First-principles data

Calculations on RuAl5 (No. 167) with DFT (LDA) yield an electronic density of states near the Fermi level (within about 0.4 eV) of 0.450 states/eV per atom.
With PET-OMAD-S (machine-learned potential), we obtain for Na4Au2CSe (No. 38) a mean atomic volume of 20 Å^3/atom.
With DFT-PBE, we obtain for CoPtFe2 (P2/m) an electronic density of states near the Fermi level (within about 0.2 eV) of 1.002 states/eV per atom, an average Fermi velocity of 2.734 10⁵ m/s, a spin polarization near the Fermi level of -65.77 % and a largest local magnetic moment (spin contribution) of 2.767 Bohr magnetons.
Calculations on Zn5S2Te3 (R3m) with DFT-PBEsol yield a hole eff. mass (directional harmonic avg.) of 0.198 m_0.
With r2SCAN+SOC, we obtain for AgCu2In (No. 216) (external pressure of 4 GPa) an electronic density of states near the Fermi level (within about 0.2 eV) of 0.251 states/eV per atom and an average Fermi velocity of 13.48 10⁵ m/s.
With DFT-PBE, we obtain for ZnS (No. 225) (external pressure of 12 GPa) a mean atomic volume of 15 Å^3/atom. As measured, ZnS (8-layer polytype, P63mc) at ambient pressure has a volume of 19.71 Å³/atom (diffraction).
Calculations on ordered Hf0.5Zr0.5Se2 (No. 7) with LAK (remark: doubtful: it includes the strain energy of another functional's geometry) yield an E_form of -1.3 eV per atom.
With DFT (r2SCAN), we obtain for Si-III a K0 of 93 GPa. As measured, it has a bulk modulus of 117 GPa (Si-III (bc8), pressure derivative fixed at 5, compression).
With GW (G0W0@PBEsol), we obtain for ordered Hf0.5Zr0.5O2 (No. 115) (external pressure of 3 GPa) a calculated band-gap energy of 6.0 eV.
Calculations on cubic perovskite BaZrO3 (-3% (001) biaxial strain) with DFT-PBE yield a mean atomic volume of 15 Å^3/atom. As measured, unstrained BaZrO3 (Pm-3m) has a volume of 14.73 Å³/atom (diffraction).
With DFT-PBE, we obtain for a nanosheet of SnSb2S2Te2 (+1% in-plane biaxial strain) (remark: doubtful) a CBM depth below vacuum of 4.2 eV.
Calculations on NaSrIn3P4 (No. 215) with r2SCAN+rVV10 yield a calculated band-gap energy of 0.6 eV.
With revPBE+D3(BJ), we obtain for Rb2Te (P63/mmc) (at 4.5 GPa) a calculated band-gap energy of 2.2 eV. Measurements on Rb2Te (phase not stated) at ambient pressure find a band gap of 3.3 eV.
Calculations on SrMgF4 (No. 36) (-1% (001) biaxial strain) with DFT-PBE yield a maximum distance from Sr to its first-shell neighbors of 2.984 Å and an out-of-plane strain normal to (001) of 0.995 %.
Calculations on Pt with DFT-PBE yield a K0 of 253 GPa. Experiment gives it a bulk modulus of 276 GPa (fcc).
Calculations on Cs2CuSbF6 (No. 123) (external pressure of 5 GPa) with DFT-PBEsol yield a mean atomic volume of 17 Å^3/atom.